DFT results

formula & symmetry & measured & theory & remark & volume [Å³/atom] \\
\hline
Ti$_3$Pd$_2$PtIn$_3$ intermetallic & P$\bar{6}$2m, no. 189 & - & BEEF-vdW & - & 18.2 \\
double perovskite CaF$_6$He$_2$Zr & - & - & DFT (r2SCAN) & - & 15.6 \\
Co3Ni & Pmmn & - & MEAM (force field) & - & 11.1 \\
barium molybdenum sulfide Ba$_2$MoS$_4$ & I4/mmm, no. 139 & - & DFT (PBEsol) & - & 24.1 \\
Ag$_2$BiK$_3$NaSb & Pm, no. 6 & - & DFT (PBEsol) & - & 32.1 \\
Cd$_5$SSe$_4$ & C2/m, no. 12 & - & PET-MAD-S 1.6 (machine-learned potential) & - & 22.4 \\
lutetium scandium hafnium nitride LuSc$_5$Hf$_2$N$_8$ & Immm, no. 71 & - & DFT (PBEsol) & - & 11.4 \\
Be2Zn2TeS3 & Cm & - & DFT (PBEsol) & - & 18.7 \\
BiCa$_6$N$_2$Sb$_3$Sc$_2$ & C2, no. 5 & - & PET-OMat-S (machine-learned potential) & - & 24.8 \\
AlSb & P42/mnm & AlSb (F-43m): volume 28.86 Å³/atom (diffraction) & MACE-MPA-0 (machine-learned potential) & - & 31.6 \\
NbW2B6 & R-3m & - & PET-OMAD-S (machine-learned potential) & - & 8.8 \\
Ba$_3$Bi$_2$Li$_2$NaSb & Amm2, no. 38 & - & hybrid DFT (HSE06) & - & 34.2 \\
Cd$_4$S$_3$Se$_6$TeZn$_6$ & Pm, no. 6 & - & N12 & - & 24.3 \\
calcium nickel antimonide CaNi$_3$Sb$_2$ & C2/m, no. 12 & - & DFT (PBEsol) & - & 18.3 \\
Pt$_4$Zn$_2$InGa intermetallic & Amm2, no. 38 & - & PET-OMAD-S (machine-learned potential) & - & 15.0 \\
barium rhodium hydride Ba$_2$RhH$_5$ & I4mm, no. 107 & - & PET-OMat-S (machine-learned potential) & - & 16.5 \\
VH4O2ICl & Cm & - & MS-B86bl & not the ground state; doubtful: it relaxed to a cell whose proportions differ from the given one's by over 8% & 17.5 \\
InGaAsP & P1 & - & MACE-MPA-0 (machine-learned potential) & - & 26.4 \\
L21 GdInPd$_2$ & - & volume 19.27 Å³/atom (diffraction) & PET-OMat-S (machine-learned potential) & - & 20.1 \\
Fe$_2$Pt$_2$Ni$_7$ intermetallic & C2/m, no. 12 & - & MACE-MPA-0 (machine-learned potential) & - & 12.1 \\
LiLuSSe & P1, no. 1 & - & SOGGA & - & 19.8 \\
GaAl4N5 & I4/m & - & DFT (r2SCAN) & - & 8.5 \\
scandium zirconium cobalt silicide ScZrCoSi$_2$ & C2/m, no. 12 & - & MACE-MPA-0 (machine-learned potential) & - & 15.9 \\
S$_3$SeSn$_4$ & P1, no. 1 & - & rev-vdW-DF2 & - & 25.2 \\
AgAuC$_2$N$_2$S$_2$ & Cc, no. 9 & - & hybrid DFT (HSE06) & - & 22.2 \\
copper thallium indium telluride Cu$_4$TlIn$_3$Te$_8$ & C2, no. 5 & - & SevenNet-l3i5 (machine-learned potential) & - & 31.5 \\
Mg$_2$PbCu$_2$In$_2$ intermetallic & C2/m, no. 12 & - & DFT (PBEsol) & - & 20.1 \\
CaLaPdCu intermetallic & Pm, no. 6 & - & DFT (PBEsol) & - & 23.6 \\
OSeSr$_2$ & Cmcm, no. 63 & - & DFT (r2SCAN) & - & 25.6 \\
calcium indium iridium germanide CaIn$_2$Ir$_4$Ge$_4$ & I$\bar{4}$2m, no. 121 & - & PET-OMAD-S (machine-learned potential) & - & 18.8 \\
Sr$_4$Ca$_3$ intermetallic & I4/mmm, no. 139 & - & DFT (r2SCAN) & - & 50.4 \\
NbV$_5$W$_4$ intermetallic & P4/mmm, no. 123 & - & PET-OMAD-S (machine-learned potential) & - & 14.4 \\